C6H5BrN2O (P21/c): theory against experiment

### Volume
| source | value | notes |
|---|---|---|
| measured | 11.86 Å³/atom | 293 K, diffraction |
| r²SCAN+rVV10 | 11.13 Å³/atom | calculated |